Computed values

In the lab, unstrained SiO2 (P42/mnm) shows an optical gap of 8.75 eV (single crystal, 290 K, optical absorption threshold). Within HSE06@PBE, SiO2 (silica) (space group I41/amd) (ε = -2.4% along [100], all other strain components zero) is found to have a calculated smallest direct gap of 8.913 eV.

ScNi6AsP3 (space group P-6m2) (+2.4% uniaxial strain along [0001]) was studied in WC, where its volume equals 12.3 Å³/atom.

AlGaB2N4 (space group P-6m2) (at 4 GPa) was studied in PBE+D3(BJ), where its lattice constant a equals 2.899 Å, its lattice constant c equals 11.33 Å, its density equals 3.511 g/cm³, its mean distance to the nearest neighbour equals 1.674 Å, its shortest distance from Al to its first shell of neighbours equals 1.674 Å and its longest distance from Al to its first shell of neighbours equals 1.674 Å.

Within HSE06 hybrid DFT, S (sulfur) (space group P3221) (uniaxial strain ∥ [1-100]: -1.5%) is found to have a calculated smallest direct gap of 3.154 eV.

A 2D slab of C (carbon) (biaxially strained in plane by +2.4%) was studied in TPSS, where its work function equals 4.34 eV.

AlBiPAs (space group Pmm2) (at 1 GPa) was studied in DFT (PBEsol), where its mean Fermi velocity equals 5.587 10⁵ m/s.

ZnSe (zinc selenide) (space group P63mc) (cell parameters taken from ZnS) was studied in r2SCAN meta-GGA, where its mean distance to the nearest neighbour equals 2.333 Å and its mean distance from the Se site to its 4 nearest neighbours equals 2.335 Å.

ordered Si0.5Sn0.5 (space group P63mc) was studied in DFT (PBEsol) (remark: doubtful: the gap is so narrow that the bands may be crossed or inverted), where its calculated band gap equals 0.11 eV.

Bi2O2Se (space group I4/mmm) was studied in GW (G0W0 from PBE), where its calculated smallest direct gap equals 2.072 eV.

Ag5AuSn2 (space group Pm) was studied in DFT (PBEsol), where its volume equals 18.2 Å³/atom.

Within PBE+D3, ordered AlAs0.5Sb0.5 (space group R3m) (+0.8% (0001) biaxial strain) is found to have a calculated smallest direct gap of 0.327 eV.

Fe2PtNi (space group Cmmm) was studied in DFT (PBEsol), where its formation energy equals -0.11 eV/atom.

Within LAK, a sheet of BiSbTa2O4S4 is found to have a mean electron effective mass of 0.59 m_e.

ordered Si0.625Ge0.375 (space group P-43m) was studied in HSE06 hybrid DFT, where its calculated smallest direct gap equals 1.062 eV.

ordered Ge0.25Si0.75O2 (space group P3) was studied in r2SCAN meta-GGA, where its lattice constant a equals 5.064 Å, its lattice constant c equals 8.725 Å, its density equals 2.441 g/cm³ and its mean distance to the nearest neighbour equals 1.618 Å.

Within SCAN, h-BN (space group P63/mmc) (+3% biaxial strain in the (0001) plane) (remark: doubtful) is found to have a hole mass (harmonic mean over directions) of 1.014 m_e.

InAl3P2As2 (space group Pmm2) (on the lattice of GaAl3P2As2) was studied in DFT (PBE), where its mean distance to the nearest neighbour equals 2.402 Å and its mean distance from the In site to its 4 nearest neighbours equals 2.545 Å.

ordered Si1.5Ge0.5C (space group P3m1) (at 5 GPa) was studied in DFT (PBEsol), where its lattice constant a equals 3.018 Å, its lattice constant c equals 19.09 Å, its density equals 3.992 g/cm³, its mean distance to the nearest neighbour equals 2.027 Å, its shortest distance from Ge to its first shell of neighbours equals 2.433 Å and its longest distance from Ge to its first shell of neighbours equals 3.018 Å.

Na6GeO (space group P-6m2) was studied in PW91, where its density of states within about 0.2 eV of the Fermi level equals 0.333 states/eV per atom.

Te3MoO12 (space group R-3) (+1% biaxial strain in the (0001) plane, other dimensions held) was studied in optB88-vdW, where its mean electron effective mass equals 0.60 m_e.

Within DFT-LDA, SnSSe (space group P3m1) is found to have a volume of 23.3 Å³/atom.

Within DFT (PBEsol), barium zirconium vanadium oxide (Ba2Zr2V3O12) (space group R-3) is found to have a net magnetic moment of 0.16 μB/atom.

lanthanum scandium aluminum oxide (LaScAl2O6) (space group Imm2) (uniaxial strain ∥ [001]: +0.5%) was studied in r2SCAN meta-GGA, where its longest distance from Al to its first shell of neighbours equals 1.965 Å and its mean transverse strain equals -0.126 %.

Within r2SCAN meta-GGA, InLiOTe (space group Pmm2) (-2.25% (001) biaxial strain) (remark: doubtful: it relaxed to a cell whose proportions differ from the given one's by over 8%) is found to have a calculated band gap of 0.00 eV.

Within DFT (PBE), MgSr2B2O6 (space group C2/m) (+1.5% (010) biaxial strain) is found to have a longest distance from O to its first shell of neighbours of 1.399 Å and a strain normal to the (010) plane of -0.584 %.

Within DFT (PBE), Hf3ZrS7Se (space group Cm) is found to have a calculated band gap of 0.64 eV.

Ca2Sr2As2O (space group Cmm2) (+2% (100) biaxial strain) was studied in r2SCAN meta-GGA, where its longest distance from Sr to its first shell of neighbours equals 2.806 Å and its strain normal to the (100) plane equals -1.084 %.

Within PET-OMat-S (machine-learned potential), HfBrCl (space group P4/nmm) is found to have a formation energy of -0.76 eV/atom.

Within DFT (PBEsol), cadmium zinc niobium sulfide (CdZnNb2S7) (space group C2) (-0.75% (001) biaxial strain) is found to have a volume of 23.0 Å³/atom.

indium gallium scandium nitride (InGa5Sc2N8) (space group P-42m) was studied in r2SCAN meta-GGA (remark: doubtful), where its hole mass (harmonic mean over directions) equals 3.021 m_e.

Within DFT (PBEsol), VSe2 (space group Pa-3) (at 3 GPa) is found to have a volume of 18.6 Å³/atom.

Within PBE0, indium gallium aluminum nitride (InGa2Al3N6) (space group P3m1) (-0.8% (10-10) biaxial strain) is found to have a calculated smallest direct gap of 3.165 eV.